First-principles data

Ca2BiTaO6 (space group I4/m), at 2.5 GPa / PBE / calculated VBM–CBM gap 2.53 eV
ScBi2FeO6 (space group R3), -1.5% uniaxial strain along [0001] / HSEsol (remark: not the ground state) / calculated VBM–CBM gap 3.44 eV
ordered Zr0.5Ti0.5O2 (space group I-4m2), +4.5% biaxial strain in the (001) plane / PBE / calculated VBM–CBM gap 1.92 eV [observed: unstrained Zr0.5Ti0.5O2 (alloy, Pbcn): band gap 3.65 eV (diffuse reflectance at room temperature)]
defect chalcopyrite ZnGa2S4 (space group I-4), -1% biaxial strain in the (001) plane / HSE06@PBE / calculated VBM–CBM gap 3.49 eV
ordered K0.5Na0.5Cl (space group P-3m1), +1.5% biaxial strain in the (0001) plane, other dimensions held / PBE0 / calculated VBM–CBM gap 6.92 eV
SnReSe2Te2 (space group Pm) / AM05 / calculated VBM–CBM gap 0.00 eV
Sr2SnZrO6 (space group Amm2), at 8 GPa / mBJ / calculated VBM–CBM gap 4.12 eV
Al3SbAs2 (space group P3m1) / r2SCAN+D3(BJ) / calculated VBM–CBM gap 0.99 eV
ordered W0.25Mo0.75S2 (space group Pmm2), -1% biaxial strain in the (010) plane / PBE+D3(BJ) / calculated VBM–CBM gap 0.80 eV
Zr2TiPtSi4 (space group Pm), +2% biaxial strain in the (001) plane / WC / calculated VBM–CBM gap 0.00 eV
PtCoSi2 (space group Pmc21), +2.4% uniaxial strain along [100], other dimensions held / r²SCAN / calculated VBM–CBM gap 0.00 eV
CdGeSb2Te5 (space group P3m1) / LDA (remark: doubtful: the gap is so narrow that the bands may be crossed or inverted) / calculated VBM–CBM gap 0.13 eV
Sn3CGe2 (space group I-4m2), +2.25% biaxial strain in the (001) plane / PBE / calculated VBM–CBM gap 0.00 eV
Mg4H2O5 (space group P-3m1) / GW (G0W0 from PBE) / calculated VBM–CBM gap 6.95 eV
Al5GaN6 (space group P31m) / GW (G0W0 from PBE) / calculated VBM–CBM gap 5.33 eV
OsRuB4 (space group Pmm2), +2% biaxial strain in the (001) plane, other dimensions held / r²SCAN / calculated VBM–CBM gap 0.00 eV